Computed values

formula & symmetry & functional & calculated band gap [eV] & experiment \\
\hline
Re₂CoO₈ & C2/m & r2SCAN+rVV10 & 1.5 & - \\
ZnLa₂BaO₅ & I4/mcm & HSE & 4.7 & optical gap 4.7 eV (roughly, from a Tauc plot for an indirect gap, at an unstated temperature, by diffuse reflectance, on a powder) \\